Computed values

## MnFeAs (P$\bar{6}$2m), (10$\bar{1}$0)-oriented surface, 10.7 Å film
HISS results
density of states within about 0.2 eV of the Fermi energy: 0.298 states/eV per atom
spin polarization near the Fermi level: 18.63 %
highest spin moment of any atom: 4.142 Bohr magnetons

## Zr$_{2}$AuAg (P4mm)
BEEF-vdW results
remark: doubtful: it includes the strain energy of another functional's geometry
E$_{f}$: -0.30 eV atom⁻¹

## PtGe2 (Pnnm)
PET-OMat-S (machine-learned potential) results
volume: 18.2 A^3/atom
lab value: volume = 17.39 Å³/atom (diffraction)

## Ta$_{2}$MoGe$_{2}$Si$_{4}$ (C2), neutral V$_{Si}$ (next to 3 Mo, 5 Si and 2 Ta), 27-atom cell, from the pure elements
r2SCAN results
defect formation enthalpy ΔH$_{f}$: 1.69 eV